Calculated properties

SnSSe (space group #109) by DFT (LDA) → computed maximum gap around the Fermi energy 0.374 eV, computed energy gap between occupied and unoccupied states 0.374 eV; vs experiment: SnSSe (alloy, P-3m1): band gap = 1.59 eV (nanostructure, diffuse reflectance)
CuAu-ordered Ga$_{2}$PAs (space group #115), Sb atom occupying an As lattice site, 1 of 8 replaced by HSE06@PBE → computed maximum gap around the Fermi energy 1.625 eV, computed energy gap between occupied and unoccupied states 1.625 eV; vs experiment: undoped GaP0.5As0.5 (alloy, F-43m): band gap = 2.05 eV
alpha-LiAlO2 (space group R-3m), neutral Al vacancy, 64-atom cell by HSEsol → computed maximum gap around the Fermi energy 6.909 eV, computed energy gap between occupied and unoccupied states 0.491 eV, cell spin magnetic moment 3 μ_B, maximum site-projected spin moment 0.394 μ_B
Cd4S3Se (space group P3m1) by DFT (PBEsol) → computed maximum gap around the Fermi energy 0.619 eV, computed energy gap between occupied and unoccupied states 0.619 eV
orthorhombic BaCl$_{2}$ by DFT (PBEsol) → computed maximum gap around the Fermi energy 4.882 eV, computed energy gap between occupied and unoccupied states 4.882 eV
Ba$_{3}$HfTi$_{2}$O$_{9}$ (space group #25) by RPBE → computed maximum gap around the Fermi energy 2.148 eV, computed energy gap between occupied and unoccupied states 2.148 eV
Ba1 Hf2 O6 Sr1 (space group Cmmm) by HSE06@PBE → computed maximum gap around the Fermi energy 5.416 eV, computed energy gap between occupied and unoccupied states 5.416 eV
Ti$_{2}$Si$_{3}$C$_{5}$ (space group #156) by hybrid DFT (HSE06) → computed maximum gap around the Fermi energy 1.754 eV, computed energy gap between occupied and unoccupied states 1.754 eV
YScInN3 (space group Imm2), neutral Sc-on-In antisite, 30-atom cell by DFT (PBE) → computed maximum gap around the Fermi energy 1.037 eV, computed energy gap between occupied and unoccupied states 1.037 eV
Zn$_{5}$S$_{3}$Se$_{2}$ (space group #119), Ga atom occupying a Zn lattice site (next to 4 S), 1 of 25 replaced by DFT (r2SCAN) (remark: doubtful: the moment doesn't fit the electron count, so bands are partly filled on this k-mesh) → computed maximum gap around the Fermi energy 1.850 eV, computed energy gap between occupied and unoccupied states 0.000 eV
Hf$_{3}$S$_{4}$Se$_{2}$, Br atom occupying a S lattice site (site 1 of 2) in a sheet, doped with 12.5% bromine by DFT (PBEsol) → computed maximum gap around the Fermi energy 0.663 eV, computed energy gap between occupied and unoccupied states 0.000 eV
CdZnTe$_{2}$ (space group #160), Sb atom occupying a Zn lattice site, 1 of 7 replaced by DFT (LDA) → computed maximum gap around the Fermi energy 0.845 eV, computed energy gap between occupied and unoccupied states 0.000 eV
HgMg$_{4}$S$_{5}$ (space group #8) by hybrid DFT (HSE06) → computed maximum gap around the Fermi energy 2.344 eV, computed energy gap between occupied and unoccupied states 2.344 eV
MgZnO$_{2}$ (space group #156), Al atom occupying a Zn lattice site (site 3 of 3), 1 of 9 replaced by DFT (PBEsol) → computed maximum gap around the Fermi energy 1.282 eV, computed energy gap between occupied and unoccupied states 0.000 eV; vs experiment: Mg0.5Zn0.5O (alloy): band gap = 4.5 eV (film)
antifluorite Li2S (space group Fm-3m) by DFT (PBE) → computed maximum gap around the Fermi energy 3.390 eV, computed energy gap between occupied and unoccupied states 3.390 eV
Cd$_{2}$PI (space group #156), neutral vacant Cd site (4-fold site), calculated in a cell of 36 atoms by DFT (LDA) (remark: doubtful: the moment doesn't fit the electron count, so bands are partly filled on this k-mesh) → computed maximum gap around the Fermi energy 0.233 eV, computed energy gap between occupied and unoccupied states 0.000 eV
Cu$_{2}$In$_{2}$SeS$_{3}$ (space group #5) by hybrid DFT (HSE06) → computed maximum gap around the Fermi energy 1.125 eV, computed energy gap between occupied and unoccupied states 1.125 eV; vs experiment: CuInS1.5Se0.5 (alloy, I-42d): band gap = 1.3 eV (film, spray pyrolysis)
inverse spinel MgGa$_{2}$O$_{4}$ (space group #74), neutral vacant O site (next to 3 Ga and 1 Mg), calculated in a cell of 28 atoms by PBE0@PBE → computed maximum gap around the Fermi energy 2.975 eV, computed energy gap between occupied and unoccupied states 2.975 eV
ScInN$_{2}$ (space group #156) by DFT (r2SCAN) → computed maximum gap around the Fermi energy 1.562 eV, computed energy gap between occupied and unoccupied states 1.562 eV
CsKO (space group #216) by DFT (PBEsol) → computed maximum gap around the Fermi energy 1.996 eV, computed energy gap between occupied and unoccupied states 1.996 eV
Sc$_{2}$InN$_{3}$ (space group #164), Hg atom occupying an In lattice site, +3% (0001) biaxial strain ({111} of the parent cubic lattice), 1 out of 4 replaced by DFT (PBEsol) (remark: doubtful: the moment doesn't fit the electron count, so bands are partly filled on this k-mesh) → computed maximum gap around the Fermi energy 0.993 eV, computed energy gap between occupied and unoccupied states 0.000 eV
Zn$_{2}$SSe (space group #156), neutral S-on-Se antisite (site 2 of 2), calculated in a cell of 32 atoms by r2SCAN+rVV10 → computed maximum gap around the Fermi energy 2.056 eV, computed energy gap between occupied and unoccupied states 2.056 eV
pyrite-type ZnSe$_{2}$ by DFT (PBEsol) → computed maximum gap around the Fermi energy 0.693 eV, computed energy gap between occupied and unoccupied states 0.693 eV
CdZn$_{7}$S$_{8}$ (space group #156), Ag atom occupying a Cd lattice site, 1 of 4 replaced by r2SCANh (remark: doubtful) → computed maximum gap around the Fermi energy 2.117 eV, cell spin magnetic moment 1 μ_B, maximum site-projected spin moment 0.172 μ_B
WS2, neutral S-on-W antisite in a sheet, 36-atom cell by DFT (r2SCAN) → computed maximum gap around the Fermi energy 0.648 eV, computed energy gap between occupied and unoccupied states 0.514 eV
SnSi$_{3}$O$_{8}$ (space group #10), N atom occupying an O lattice site (site 4 of 4), doped with 6.25% nitrogen by HSE06@PBE (remark: doubtful) → computed maximum gap around the Fermi energy 2.056 eV
Na$_{2}$Cu$_{2}$TeO$_{6}$ (space group #12), neutral vacant Na site, calculated in a cell of 33 atoms by PBE0+D4 → computed maximum gap around the Fermi energy 2.574 eV, computed energy gap between occupied and unoccupied states 0.000 eV, cell spin magnetic moment 1 μ_B, maximum site-projected spin moment 0.742 μ_B
GaAl4As3Sb2 (space group Cm) by HSE06@PBE → computed maximum gap around the Fermi energy 1.475 eV, computed energy gap between occupied and unoccupied states 1.475 eV
spinel Mg$_{2}$SiO$_{4}$, neutral Mg-on-Si antisite, calculated in a cell of 56 atoms by DFT (PBE) → computed maximum gap around the Fermi energy 4.760 eV, computed energy gap between occupied and unoccupied states 0.000 eV; vs experiment: undoped Mg2SiO4 (forsterite, olivine, Pnma): band gap = 8.8 eV (approximate)
CuPt-ordered In$_{2}$PAs by PBE0 → computed maximum gap around the Fermi energy 1.728 eV, computed energy gap between occupied and unoccupied states 1.728 eV
YBi2O4Cl (space group P4/mmm), S substituting for Cl, 1 in 4 by DFT (PBEsol) (remark: doubtful: the moment doesn't fit the electron count, so bands are partly filled on this k-mesh) → computed maximum gap around the Fermi energy 0.924 eV, computed energy gap between occupied and unoccupied states 0.000 eV; vs experiment: undoped YBi2O4Cl (P4/mmm): band gap = 2.5 eV (powder, diffuse reflectance)
AuBr (space group #70), S atom occupying a Br lattice site, 6.25% S-doped, under +2% (110) epitaxial strain by HSE06+D3(BJ) → computed maximum gap around the Fermi energy 1.677 eV, computed energy gap between occupied and unoccupied states 1.407 eV, cell spin magnetic moment 1 μ_B, maximum site-projected spin moment 0.448 μ_B